First-principles data

DFT (PBEsol) run on MgZnSe₂ (space group P6̄m2), +3% uniaxial strain along [0001] finished: strain energy = 3.387 meV atom⁻¹, axial stress under uniaxial loading (tensile positive) = 1.549 GPa
HSE06 hybrid DFT run on HfZrPt₁₂In₂ (space group I4/mmm), +1.5% biaxial strain in the (110) plane finished: cell volume per atom = 16.2 A^3/atom
PBEsol+SOC run on MgNb₂C (space group R3m) finished: density of states within about 0.2 eV of the Fermi energy = 0.557 states/eV per atom
DFT (PBEsol) run on Ta₂O₅ (space group Pbam) finished: cell volume per atom = 17.4 A^3/atom [observed: Ta2O5 (Pmmm): volume 12.73 Å³/atom (diffraction)]
HSE06 hybrid DFT run on Al3P2As (space group Immm) finished: calculated VBM–CBM gap = 0.00 eV
r2SCAN meta-GGA run on SnSi₃C₂Ge₂ (space group Cm), at 3 GPa finished: lattice parameter a = 11.20 Å, length of lattice vector b = 3.146 Å, c-axis lattice parameter = 7.162 Å, theoretical density = 4.949 g/cm^3, mean nearest-neighbour (NN) spacing = 2.061 Å, shortest Ge–neighbor distance in the first coordination shell = 2.331 Å
r2SCAN meta-GGA run on Au6In (space group R-3) finished: heat of formation = -0.01 eV per atom
PET-MAD-S 1.6 (machine-learned potential) run on Cs2SeI6 (space group Fm-3m) finished: polycrystalline longitudinal sound velocity = 1.898 km s⁻¹, transverse acoustic velocity vT in polycrystalline form = 1.044 km s⁻¹, elastic Debye temperature θD = 98.39 K